Task: estimate the band alignment in G0W0 (on r2SCAN's bands) result for the (010) surface of Bi5SbO8(PO4)2 (space group P2).
Answer: G₀W₀ ionisation potential (IP) 8.25 eV and electron affinity χ of the lowest-energy surface from G_0W_0 5.59 eV

Q: What does a calculation of Ce³⁺'s light (PBEsol ΔSCF and a learned potential's force constants) give for SrIBr (space group Pnma)?
A: The width of each of the two Ce³⁺ emission bands at room temperature is 275 meV.